When Bi2S3 (Pnma) is measured, the volume is 25.36 Å³/atom (diffraction). At the r2SCAN+D3(BJ) level, bismuthinite (Bi2S3) in Pnma shows a volume of 25.0 Å^3/atom. At the vdW-DF2 level, La3AuN3 in P4/mmm shows a volume of 19.9 Å^3/atom. According to SevenNet-0 (machine-learned potential), YSc6InN8 in C2/m has a volume of 12.1 Å^3/atom. At the PET-MAD-S 1.6 (machine-learned potential) level, YZnIn in P-62m shows a volume of 22.5 Å^3/atom. In the lab, NbF5 (C2/m) shows a volume of 14.72 Å³/atom (diffraction). According to PET-OMAD-S+D3(BJ) (machine-learned potential), NbF5 in P4/n has a volume of 14.1 Å^3/atom. At the PET-OMAD-S (machine-learned potential) level, VNiGe in P-6m2 shows a volume of 12.5 Å^3/atom. Experiment gives unstrained Fe3Sn (P63/mmc) a volume of 13.98 Å³/atom (diffraction). At the DFT-r2SCAN level, Fe3Sn in P63/mmc (+1% biaxial strain in the (10-10) plane) shows a volume of 14.3 Å^3/atom. At the DFT-PBEsol level, Ni3AgIn4 in Im-3m shows a volume of 15.9 Å^3/atom. At the DFT-PBEsol level, ordered PbS0.25Te0.75 in R-3m (+3% biaxial strain in the (0001) plane) shows a volume of 32.1 Å^3/atom. At the DFT-PBEsol level, Nb4ZnC2As in P-6m2 (+1.5% biaxial strain in the (0001) plane) shows a volume of 14.3 Å^3/atom. According to DFT-r2SCAN, BaCaSnBiO6 in F-43m has a volume of 15.0 Å^3/atom. At the DFT-r2SCAN level, ordered GeMgS0.5Te1.5 in P4/mmm shows a volume of 24.7 Å^3/atom.